{"compound": "FeSr₂N₂", "space_group": "No. 2", "method": "r2SCAN", "density [g/cm³]": 4.65, "energy above competing phases [meV/atom]": 12, "cohesive energy [eV/atom]": 4.31}
{"compound": "spinel Ni2CoO4", "space_group": "Fd-3m", "method": "r2SCAN", "shear modulus [GPa]": 72, "Young's modulus [GPa]": 195}
{"compound": "CoNi₂Cs₂Se₄", "space_group": "No. 2", "method": "HSE06", "formation energy [eV/atom]": -0.85}
{"compound": "SnInCo", "space_group": "No. 62", "system": "(212) slab", "method": "r2SCAN", "work function [eV]": 4.24}
{"compound": "Al₂AsP", "space_group": "No. 115", "method": "r2SCAN", "volume [Å³/atom]": 21.7}
{"compound": "Hg₄SiS₆", "space_group": "No. 9", "method": "r2SCAN", "remark": "the crystal is unstable", "energy to give off solid S [eV per S atom]": 0.44}
{"compound": "rhombohedral SbI₃", "method": "HSE06", "calculated band gap [eV]": 2.61, "experimental value": "band gap 2.2 eV"}
{"compound": "Ti₂Ca₃O₇", "space_group": "No. 36", "method": "r2SCAN", "volume [Å³/atom]": 11.9}
{"compound": "beta-Ga₂Se₃", "method": "HSE06", "volume [Å³/atom]": 25.5, "experimental value": "volume 24.56 Å³/atom (diffraction)"}
{"compound": "Ti₄GeSi₇", "space_group": "No. 24", "method": "r2SCAN", "volume [Å³/atom]": 14.2}
{"compound": "SnCu₂Th", "space_group": "No. 194", "system": "(11-20) slab", "method": "r2SCAN", "work function [eV]": 3.90}
{"compound": "Na₂H₂P₂O₇·6H₂O", "space_group": "No. 15", "method": "HSE06+D3", "net magnetic moment [μB/atom]": 0.00}
{"compound": "SnPdZr", "space_group": "No. 216", "method": "r²SCAN+rVV10", "net magnetic moment [μB/atom]": 0.00}
{"compound": "AlPd₂Y", "space_group": "No. 225", "method": "derived from ABINIT (r²SCAN) and from the RPA on formation and cohesion (on r²SCAN's orbitals)", "disagreement between the RPA's formation energy and the functional's [eV per atom]": 0.02}
{"compound": "Y₂CaTe₄", "space_group": "No. 10", "method": "r2SCAN", "shear modulus [GPa]": 23, "Young's modulus [GPa]": 57}
{"compound": "Al₂ZnGeN₄", "space_group": "No. 121", "method": "derived from our DFT code (r²SCAN) and from AFQMC on cohesion (with the RPA's size correction)", "cohesive energy by AFQMC per volume [eV/Å³]": 0.4585}
{"compound": "BaCu2Te2", "space_group": "Pnma", "method": "r²SCAN+rVV10", "volume [Å³/atom]": 25.3}
{"compound": "Cu₂Ba₂O₃", "space_group": "No. 12", "method": "r2SCAN", "formation energy [eV/atom]": -1.83}
{"compound": "ZrSrSi₂O₇", "space_group": "No. 14", "method": "r2SCAN", "net magnetic moment [μB/atom]": 0.00}
{"compound": "α-NaMnO2", "space_group": "C2/m", "method": "r2SCAN", "density [g/cm³]": 4.26, "energy above competing phases [meV/atom]": -66, "cohesive energy [eV/atom]": 4.57, "experimental value": "NaMnO2 (β, Pmmn): density 4.2 g/cm³"}
{"compound": "Ga-1212 (GaCu₂YSr₂O₇)", "method": "r2SCAN", "volume [Å³/atom]": 12.9, "experimental value": "volume 12.97 Å³/atom (diffraction)"}
{"compound": "trirutile-type MoLi₂F₆", "method": "r²SCAN+U", "formation energy [eV/atom]": -2.98}
{"compound": "Ir₂Ti₂Dy", "space_group": "No. 139", "method": "r²SCAN+DMFT at 600 K with a fixed double counting, paramagnetic", "remark": "4f levels left out; 4f moments left out", "paramagnet's gap by DMFT [eV]": 0.0, "mass enhancement by DMFT": 1.08, "electronic heat capacity coefficient γ by DMFT, per formula unit [mJ/(mol K²)]": 12.1, "instantaneous local moment by DMFT [μB]": 1.556, "lasting local moment by DMFT [μB]": 0.12}
{"compound": "NaRhCd3", "space_group": "Cmmm", "method": "r2SCAN", "volume [Å³/atom]": 23.2}